[hybrid DFT (HSE06)] ScAlN2 (space group P4/nmm), (001) surface, 8.4 Å film: CBM depth below vacuum = 1.67 eV
[r2SCAN+D3(BJ)-ATM] MgCd₅Te₆ (space group Cm): volume = 34.5 A^3/atom
[r2SCAN+SOC] Cu₂SnS₃ (space group Imm2): volume = 20.0 A^3/atom; vs lab value: Cu2SnS3 (Cc): volume 20.06 Å³/atom (293 K, diffraction)
[DFT (r2SCAN)] Tl₂Hg₃Se₄ (space group C2/c), neutral antisite mercury on the thallium sublattice (Hg_Tl), 36-atom simulation cell: mean outward relaxation of the nearest neighbours around the defect = -0.055 Å, maximum atomic displacement in the host lattice = 0.219 Å
[r2SCAN+SOC] Zr₂ZnAl (space group I4/mmm): formation energy per atom = -0.39 eV atom⁻¹
[DFT (r2SCAN)] In2Ga3P4As (space group Imm2), (100) surface, 8.0 Å film (remark: doubtful: it includes the strain energy of another functional's geometry): E_surf = 0.76 J/m2
[PET-OMat-S (machine-learned potential)] Nb₅Cr₄Fe (space group P4/mmm), (110) facet, d_slab = 8.6 Å: E_surf = 2.37 J/m2
[DFT-PBEsol] SrRu₂Ge₂ (space group I4/mmm), arsenic-on-germanium substitution (As_Ge), 1 out of 10: substitution energy E_sub = -0.55 eV
[MACE-MPA-0 (machine-learned potential)] Mg₂CdZnSe₄ (space group P3m1), neutral oxygen interstitial (Oᵢ), 32-atom cell, chemical potentials of the pure elements (remark: doubtful): formation energy = -0.87 eV
[hybrid DFT (HSE06)] BaAg₂HfSe₄ (space group I222), (001) facet, d_slab = 4.2 Å: E_surf = 0.20 J/m2
[HSE12s] Ga₄Al₂PSb₄As (space group P1): calculated band gap = 1.07 eV
[DFT (r2SCAN)] epsilon-Ti₂N, tungsten-on-titanium substitution (W_Ti), 1 out of 16: electronic DOS in a window of about ±0.4 eV centered on the Fermi energy = 0.465 states/eV per atom
[hybrid DFT (HSE06)] RuRh₅Al₆ (space group Immm), (001) facet, d_slab = 12.6 Å: vacuum work function = 4.70 eV
[hybrid DFT (HSE06)] Co₆Al₅Ga₃ (space group Pm): electronic DOS in a window of about ±0.4 eV centered on the Fermi energy = 0.457 states/eV per atom
[DFT-PBEsol] K₂MnCl₆ (space group Fm3̄m), selenium-on-chlorine substitution (Se_Cl), 1 out of 24: M_tot per cell = 11 μB, largest atomic spin magnetic moment = 2.787 μB
[PET-MAD-S 1.6 (machine-learned potential)] Sc3RhAu2 (space group P4/mmm), neutral Rh vacancy, 24-atom cell, from the pure elements: formation energy = 2.84 eV
[HISS] NbMo (space group Fd3̄m), (001) facet, d_slab = 12.8 Å: vacuum work function = 3.46 eV
[DFT (r2SCAN)] RuFeP₄ (space group P2/m), (110) facet, d_slab = 4.9 Å (remark: doubtful): vacuum work function = 4.56 eV
[DD-PBE0] Ba₂PbB₆O₁₂ (space group R3̄), neutral oxygen vacancy defect (Vac_O) (next to 2 B), 42-atom simulation cell: calculated maximum gap around the Fermi energy = 6.287 eV, calculated HOMO-LUMO energy gap ΔEHL = 6.287 eV
[TM] TaW₅Mo₄ (space group P4/mmm): electronic DOS in a window of about ±0.4 eV centered on the Fermi energy = 0.495 states/eV per atom
[DFT (r2SCAN)] MgCdSeTe (space group Cc), (010) surface, 17.6 Å film: CBM depth below vacuum = 3.76 eV
[r2SCAN+D4] LaCO (space group C2/m), (010) facet, d_slab = 7.9 Å (remark: doubtful: it includes the strain energy of another functional's geometry): E_surf = 0.98 J/m2
[DFT-PBEsol] Nb₃WMo₈ (space group Immm): minimum optical phonon frequency ω_min at the Γ point (imaginary modes negative) = 144.3 cm⁻¹
[DFT-PBEsol] FeCoP₄ (space group P2/m), neutral phosphorus vacancy defect (Vac_P) (next to 1 Co, 2 Fe and 1 P), 24-atom simulation cell: mean outward relaxation of the nearest neighbours around the defect = 0.136 Å, maximum atomic displacement in the host lattice = 0.242 Å
[DFT (LDA)] Ta3Mo (space group Fm-3m), neutral Mo-on-Ta antisite (next to 4 Mo and 4 Ta), 32-atom cell, Ta-rich (remark: doubtful: it includes the strain energy of another functional's geometry): formation energy = 0.18 eV
[PET-MAD-S 1.6 (machine-learned potential)] Ti5Ru4Al (space group P4/mmm), (110) surface, 4.3 Å film: E_surf = 2.28 J/m2
[r2SCAN+SOC] Ta₃As (space group I4̄), (110) facet, d_slab = 14.5 Å: electronic DOS in a window of about ±0.2 eV centered on the Fermi energy = 0.620 states/eV per atom
[DFT-PBEsol] FePt₂Ni₈, (100)-cut slab, thickness ≈ 12 Å, indices referred to the ordered cell, Co substituted for the outermost Pt: electronic DOS in a window of about ±0.2 eV centered on the Fermi energy = 1.189 states/eV per atom, spin polarization P close to the Fermi level = -64.92 %, largest atomic spin magnetic moment = 2.778 μB
[PBEsol+SOC] MnSn (space group P6/mmm): electronic DOS in a window of about ±0.2 eV centered on the Fermi energy = 0.529 states/eV per atom, largest atomic spin magnetic moment = 2.381 μB, maximum magnitude of the site-projected orbital moment = 0.025 μB
[r2SCAN+SOC] Sr₂MgZn (space group P4/mmm), (110) facet, d_slab = 11.0 Å (remark: doubtful): electronic DOS in a window of about ±0.2 eV centered on the Fermi energy = 0.938 states/eV per atom
[DFT (r2SCAN)] Ga₃AlAs₃Sb (space group Cm): median optical transition energy E_med = 4.133 eV
[DFT-PBEsol] YRhZn₄ (space group F4̄3m): a = 7.134 Å, mass density = 8.293 g/cc, average nearest-neighbor distance = 2.650 Å, average distance d_avg from Zn to the 6 nearest atoms = 2.522 Å